Computed values

hybrid DFT (HSE06) predicts that SrGeTeS in Pmn21 has a theoretical least direct gap of 1.31 eV.
DFT (r2SCAN) gives Y₂GeO₅ in C2/c, monoclinic a density of 4.86 g/cm³, an energy above competing phases of -2 meV/atom and a cohesive energy of 6.47 eV/atom. As measured, Y2GeO5 (phase not stated) has a density of 4.83 g/cm³.
vdW-DF-cx gives the strontium lead chloride SrPb₂Cl₆ in P6̄2m, hexagonal a net moment of 0.0 μB/atom.
DFT (r2SCAN) gives Li2O2 in C2/m a density of 2.17 g/cm³ and a cohesive energy of 3.71 eV/atom. Measurements on Li2O2 (P63/mmc) find a density of 2.31 g/cm³.
DFT (r2SCAN) gives KZnP in P63/mmc a volume of 24 Å³/atom. Experimentally, KZnP (P63/mmc) has a volume of 24.48 Å³/atom (diffraction).
G₀W₀@r²SCAN (with r²SCAN's spin-orbit coupling added) gives BaTeO₃ in R3m, rhombohedral a theoretical least direct gap by G0W0 with spin-orbit coupling of 3.36 eV and a theoretical excess of the least direct gap over the band gap by G0W0 with spin-orbit coupling of 0.04 eV.
r²SCAN+D4 predicts that GaAl₂Se₃Br₂ in P3̄m1, trigonal has a theoretical least direct gap of 0.89 eV.
DFT (r2SCAN) predicts that Na4P2O7 in P212121 has an energy of formation of -2.4 eV/atom. Experimentally, it has a formation enthalpy of -762 kcal/mol (298 K).
DFT (r2SCAN) gives W₂Te₃O₁₅ in R3̄c, rhombohedral an energy above competing phases of 16 meV/atom and a cohesive energy of 4.74 eV/atom.
r²SCAN+rVV10 predicts that the cesium rubidium platinum phosphide CsRbPtP₂ in Cmcm, orthorhombic has a lowest frequency by r2SCAN with dispersion forces among the optical phonons at the zone's centre and the waves that double the cell of 30 cm⁻¹.
r²SCAN+rVV10 gives Li2IBr in Pna21 a volume of 28 Å³/atom.
r²SCAN, from the optical spectrum gives PtInAl intermetallic in F4̄3m, cubic a plasma energy of the free electrons of 8.11 eV.
r²SCAN+rVV10 gives NaSi5BO12 in P21 (remark: without LO-TO splitting) a top optical phonon of 1224 cm-1.
PBEsol, from the Fermi surface predicts that AcCuBi2 in P4/nmm has a mean plasma frequency of 4.97 eV.
hybrid DFT (HSE06) gives zinc-blende AlP in F4̄3m, cubic a theoretical least direct gap of 4.16 eV. Measurements on AlP (F-43m) find a smallest direct gap of 3.56 eV (300 K).
a learned potential, on a structure that the potential relaxed and DFT didn't predicts that Mg3IrH6 in C2/m has a volume by a learned potential, on a structure that it relaxed and DFT didn't of 9.85 Å³ per atom, a formation energy by a learned potential, on a structure that it relaxed and DFT didn't of -0.230 eV per atom and an energy above rivals by a learned potential, on a structure that it relaxed and DFT didn't of 116 meV per atom.
DFT-PBE gives the lead tin oxide PbSnO₃ in R3c, rhombohedral a volume of 14 Å³/atom. Experimentally, PbSnO3 (Fd-3m) has a volume of 15.39 Å³/atom (diffraction).
DFT (r2SCAN) gives the potassium molybdenum selenide K₂MoSe₄ in P2₁/m, monoclinic an electronic permittivity of 5.25.
DFT (r2SCAN) gives BaTi₂P₂O in P4/mmm, tetragonal a width of the hyperbolic range of photon energy of 0.00 eV, a chroma C* of 7, a lightness L* of 64, a redness a* of -2, a yellowness b* of -7 and a least plasma energy over polarisations of 1.49 eV.
DFT (r2SCAN) predicts that the yttrium palladium boride Y₃Pd₉B₂ in P4/mmm, tetragonal has an energy of formation of -0.7 eV/atom.
Boltzmann equation in PET-MAD, on a structure that the potential relaxed and DFT didn't gives α-RuP4 in P21/c (temperature: 300) a share of the lattice thermal conductivity that is tunnelling between modes at 300 K by the Boltzmann equation in a learned potential of 0.0 %, a share of the heat-carrying phonons' scattering that is by four-phonon collisions at 300 K by the Boltzmann equation in a learned potential of 3 % and a free path beyond which half of the heat is carried at 300 K by the Boltzmann equation in a learned potential of 97.5 nm.
DFT (r2SCAN) gives the lanthanum gallium iodide La₂Ga₂I in P6₃/mmc, hexagonal a resistivity at 300 K of a square wire 8 nm wide in r2SCAN of 58.0 μΩ cm.
HSE06 with spin-orbit coupling predicts that AgSnTeI in P3m1 has an excess of the least direct gap over the band gap with spin-orbit coupling in HSE06 of 0.10 eV and a valley splitting of the valence edge in HSE06 of 0.000 meV.
LDA against the same structure gives CsCl-type CaPd in Pm3̄m, cubic (compare: structure) an energy in LDA above the lower structure in its try's report of -2 meV per atom.